Computed values

We ran PBE+D3(BJ)+U on Zn$_6$S$_2$Se$_3$Te (space group P3m1) (+4.5% shear strain between [0001] and [1-100]) and found that its calculated band gap is 0.53 eV.
We ran DFT (PBEsol) on CoPdNi$_2$ (space group Pmm2) (-1.2% biaxial strain in the (010) plane) and found that its calculated band gap is 0.00 eV.
When WSnMo2Te8 (space group P3m1) is calculated with hybrid DFT (HSE06), the calculated band gap is 0.00 eV.
When TiO2-II (space group Pbcn) (-3% uniaxial strain along [010], other dimensions held) is calculated with hybrid DFT (HSE06), the calculated band gap is 4.17 eV. Measurements on TiO2 (Pbcn) find an optical gap of 3.18 eV (nanostructure, roughly, taken as an indirect gap, at an unstated temperature, by EELS and diffuse reflectance, on a nanocrystalline powder).
When BaCdFeH$_6$ (space group F-43m) (on the lattice of BaSrFeH6) is calculated with DFT (PBEsol), the calculated band gap is 1.28 eV.
We ran LAK on In$_3$Ga$_2$P$_2$As$_3$ (space group R3m) (at 3 GPa) and found that its calculated band gap is 0.86 eV.
When rutile HfO$_2$ (space group P4$_2$/mnm) is calculated with hybrid DFT (HSE06), the calculated band gap is 5.52 eV. As measured, HfO2 (phase not stated) has a band gap of 6.0 eV (gate dielectric).
When Cs$_4$HgCdTe$_2$ (space group R-3m) (+2% biaxial strain in the (0001) plane, other dimensions held) is calculated with HSE06@PBE (remark: doubtful: the k-points may have missed a band edge, or a crossing of bands), the calculated band gap is 2.27 eV.
When a 2D sheet of Ga$_6$TeSe$_2$S$_3$ is calculated with HSE06@PBE, the calculated band gap is 2.69 eV.
We ran revTPSS on BaSrAu$_{10}$ (space group P6/mmm) and found that its calculated band gap is 0.00 eV.
We ran DFT (PBEsol) on a 2D sheet of AgBiCl$_4$ (+4% uniaxial strain along a shortest lattice vector, other dimensions held) and found that its calculated band gap is 1.45 eV.
We ran DFT (PBEsol) on CrFeSb$_2$ (space group P-3m1) and found that its calculated band gap is 0.00 eV.
We ran HSE06@PBE on In$_3$GaO$_6$ (space group R-3) and found that its calculated band gap is 2.61 eV.
We ran GLLB-SC on Zn$_3$S$_2$Se (space group P3m1) and found that its calculated band gap is 2.58 eV.
When NaSi$_2$N$_3$ (space group Cmc2$_1$) (-2.4% uniaxial strain along [010], other dimensions held) is calculated with GW (G0W0 from PBE), the calculated band gap is 6.29 eV.
We ran DFT (r2SCAN) on δ-AuSn (space group P63/mmc) and found that its calculated band gap is 0.00 eV. When it is measured, the band gap is 0 eV (B8_1, a metal, no gap).
We ran DFT (PBE) on TaNbAsP (space group Pmm2) (-0.75% biaxial strain in the (001) plane) and found that its calculated band gap is 0.00 eV.
When BiTaO$_4$ (space group I4$_1$/a) is calculated with HSE06@PBE, the calculated band gap is 4.66 eV. Measurements on BiTaO4 (phase not stated) find a band gap of 2.7 eV.
When LiAg$_2$Sn (space group Pm-3m) is calculated with LAK, the calculated band gap is 0.00 eV.
When GaBN$_2$ (space group R3m) (at 20 GPa) is calculated with DFT (PBEsol), the calculated band gap is 2.63 eV.
We ran HSE06@PBE on MoSeTe (space group P3m1) (+4.5% shear strain between [11-20] and [0001]) and found that its calculated band gap is 0.61 eV.
When ZnCdGa4O8 (space group F-43m) is calculated with DFT (LDA), the calculated band gap is 1.98 eV.
We ran HSE06@PBE on KYS$_2$ (space group R-3m) (on the lattice of KBiS2) and found that its calculated band gap is 3.59 eV. In experiments on KYS2 (R-3m), the optical gap is 4.01 eV (at room temperature, from photoluminescence excitation spectra, on an Eu-doped single crystal).
When Pb$_2$ZrTiO$_6$ (space group Pmm2) is calculated with DFT (PBEsol), the calculated band gap is 2.32 eV.